[r2SCAN meta-GGA] Sc4Ge2O (I4/mmm), point defect Bi_Ge, 1 in 10: substitution energy = 0.5 eV
[EV93] SrCaAg (I4mm), (100) surface, 5.7 Å film: calculated band gap = 0.0 eV
[rVV10] PbZnTe2 (R3m), freestanding sheet, 2 layers (remark: doubtful): ionization energy = 5.4 eV
[HSE06 hybrid DFT] K2HfH6 (P-62m): lattice constant a = 6.342 Å, lattice constant c = 3.268 Å
[HSE03] Rb2PbO3(110) slab (Pnma), 7.9 Å film (remark: doubtful: it includes the strain energy of another functional's geometry): surface energy = 0.3 J/m2
[HSE06 hybrid DFT] layered perovskite SRO214(001) slab, 19.0 Å film: work function = 3.0 eV
[r2SCAN meta-GGA] La8SiSb5Bi2 (I-42d), far pair: density of states within about 0.4 eV of the Fermi level = 0.472 states/eV per atom, interaction energy of the pair (negative for attraction) = 0.029 eV
[HSE06 hybrid DFT] Mg7ZnO8 (Pmmm), point defect P_O (site 1 of 4), 1 in 16 (remark: doubtful: a hybrid seldom loses a moment, so this one has probably kept a false state from its start): calculated widest gap near the Fermi level = 3.044 eV, calculated gap between filled and empty levels = 0.000 eV, net spin moment of the cell = 0.000 μB, largest spin moment on one atom = 0.000 μB
[mBEEF] SrPd2Al(010) slab (Pmmn), 10.3 Å film: work function = 3.8 eV
[r2SCAN meta-GGA] Ni2CuAl (I4/mmm), point defect Ga_Al, 1 in 8: density of states within about 0.4 eV of the Fermi level = 0.375 states/eV per atom
[DFT-LDA] Cd5Zn2S7 (Cm), neutral point defect Va_Zn (site 2 of 2), 28-atom cell (remark: doubtful: the moment doesn't fit the electron count, so bands are partly filled on this k-mesh): calculated widest gap near the Fermi level = 0.954 eV, calculated gap between filled and empty levels = 0.000 eV
[HSE06 hybrid DFT] kagome-staircase nickel orthovanadate, point defect Pt_V, 1 in 4: calculated widest gap near the Fermi level = 1.558 eV, calculated gap between filled and empty levels = 1.558 eV, net spin moment of the cell = 11 μB, largest spin moment on one atom = 1.679 μB; vs measured: undoped Ni3V2O8 (Kagome staircase, commensurate antiferromagnetic state, Cmce): band gap = 2.35 eV (single crystal, 1.6 K, optical absorption)